hexagonal WN (space group P-6m2, hexagonal), +2.4% uniaxial strain along [1-100] | GGA-PBEsol | average volume per atom 10 Å^3/atom; vs lab value: unstrained WN (P-6m2): volume = 10.23 Å³/atom (diffraction)